DFT results

lautite (CuAsS) in Pnma
functional: PBEsol
cell volume per atom: 18.9 Å³/atom
experiment: volume = 19.37 Å³/atom (diffraction)